DFT results

Calculations on AuAlS2 in R-3m with PET-OMAD-S (machine-learned potential) yield a bulk elastic modulus of 85 GPa.
Calculations on NaCaAlH6 in F-43m with DD-r2SCANH yield a computed minimum direct band gap of 4.365 eV.
Calculations on ZrCu4Ga in F-43m with HSE06 yield an average volume per atom of 14.0 Å³ per atom.
Calculations on InGa2Bi3 in I-4m2 with revTPSS yield a computed bandgap of 0.00 eV.
With HSE06, we obtain for Mg4PdCu in I422 a wavenumber of the lowest-lying optical phonon at the Brillouin zone centre (negative if imaginary) of 125.3 1/cm.
Calculations on distrontium germanide in Fm-3m (-0.5% axial strain in the [111] direction) with r²SCAN yield an a of 7.643 Å, a calculated density of 3.688 g cm⁻³, an average nearest-neighbour interatomic distance of 3.298 Å, a shortest Ge nearest-neighbour distance of 3.298 Å, a longest Ge–neighbour distance in the first coordination sphere of 3.313 Å and an average transverse strain of 0.141 %.
Calculations on CdSiF6 in Fm-3m with GGA-PBEsol yield a Hill-averaged Poisson ratio of 0.359.
Calculations on MgZnPb2As4 in I-4 with r2SCAN+SOC yield an E_f of -0.18 eV per atom.
Calculations on Mg2Zn3Te5 in I-4m2 with WC yield an average volume per atom of 30.1 Å³ per atom.
Calculations on NiAlAs in F-43m (lattice fixed to that of NiAlP) with r²SCAN (remark: without LO-TO splitting) yield a maximum zone-center phonon frequency (no LO-TO splitting) of 337 1/cm.
With MS0, we obtain for CsKNa2Te2 in P4mm a direction-averaged hole mass mh (harmonic mean) of 1.081 m₀.
Calculations on GaAlN2 in P4/nmm (under biaxial strain of +1.6% in the (001) plane) with sX-LDA yield a computed bandgap of 2.79 eV.
Calculations on HfTa2W3C6 in P4mm (on the lattice of HfTa2Nb3C6) with HSE03+SOC yield a mean density of states in a window of roughly ±0.4 eV centred on EF of 0.365 states/eV per atom.
Calculations on CsRb3As4H4 in P1 with SOGGA11-X yield a computed bandgap of 2.43 eV.
With optB88-vdW, we obtain for silicon(IV) selenide in P-3m1 (lattice fixed to that of SiS2) a wavenumber of the lowest-lying optical phonon at the Brillouin zone centre (negative if imaginary) of 146.6 1/cm.
With GGA-PBEsol, we obtain for Zr2Si2TeSe in P4mm (+1% biaxial strain in the (110) plane) a wavenumber of the lowest-lying optical phonon at the Brillouin zone centre (negative if imaginary) of 89.53 1/cm.
With GGA-PBEsol, we obtain for Mg4HgSSe4 in R3m (remark: doubtful) a one-third of the trace of the high-frequency dielectric tensor of 5.953 and a directionally averaged long-wavelength refractive index of 2.440.
With r²SCAN, we obtain for cuprostibite (dicopper antimonide) a bulk resistivity × MFP, c direction of 14.29 10⁻¹⁶ Ω m².
Calculations on TiHfAu in P4/nmm with GGA-PBEsol yield a bulk elastic modulus of 131 GPa.
With rVV10, we obtain for BiSbS2Te in P2/m a bulk elastic modulus of 37 GPa.
With r²SCAN, we obtain for CaGaN in P4/mmm an E_f of -0.56 eV per atom.
With r²SCAN, we obtain for Sr5EuMg2Ag4 in I4/mmm an average volume per atom of 31.5 Å³ per atom.
With SevenNet-0 (machine-learned potential), we obtain for Cu2MnZrTe4 in Fmm2 an E_f of -0.26 eV per atom.
Calculations on AuCd in Pnma with r²SCAN yield an average volume per atom of 18.7 Å³ per atom. Experiment gives AuCd (Pm-3m) a volume of 18.30 Å³/atom (diffraction).